First-principles data

[DFT-HSE06] Sn₂PbSi₅ (P4̄2m): computed band gap = 0.51 eV
[SCAN] Ge5Si2C (P3m1), -1.5% uniaxial strain along [11-20]: computed band gap = 0.00 eV
[HISS+SOC] NiCuZnAl (P4mm): computed band gap = 0.00 eV
[HSE12] MgGaAlSeS₂Te (P1), (001) in-plane biaxial strain of +1.6%, no out-of-plane cell relaxation: computed band gap = 3.17 eV
[HSEsol] SnGeS₄ (I4̄): computed band gap = 3.13 eV
[PBEsol+SOC] Ti₂Sn (I4/mmm): computed band gap = 0.00 eV
[DFT-PBEsol] CuCd₂GaSe₄ (I4̄), -2.4% equibiaxial strain in (110) (remark: doubtful: the gap is so narrow that the bands may be crossed or inverted): computed band gap = 0.08 eV
[DFT-HSE06] In₃BN₃P (P3m1), -2% equibiaxial strain in (112̄0): computed band gap = 0.26 eV
[DFT (LDA)] Sn2Ge5Si (P3m1), +3% uniaxial strain along [0001]: computed band gap = 0.00 eV
[LDA (VWN)] 1T-SnSe2 (P-3m1), -1% uniaxial strain along [0001]: computed band gap = 0.43 eV [observed: unstrained SnSe2 (P-3m1): band gap = 1.2 eV (300 K, optical absorption)]
[DFT-HSE06] MgZn₅S₄Se₂ (P3m1): computed band gap = 2.81 eV
[M06-SX] GaAl₂InAs₂PSb (Pm): computed band gap = 0.89 eV
[DFT (LDA)] LuOF (Pnma), on the lattice of ScOF: computed band gap = 5.21 eV
[DFT-HSE06] Mg₂AuIn (Fm3̄m): computed band gap = 0.00 eV
[DD-RSH-CAM] ZnN₆ (C2): computed band gap = 7.05 eV
[DFT-HSE06] K4SeSO6 (P3m1), -3% biaxial strain in the (0001) plane: computed band gap = 5.84 eV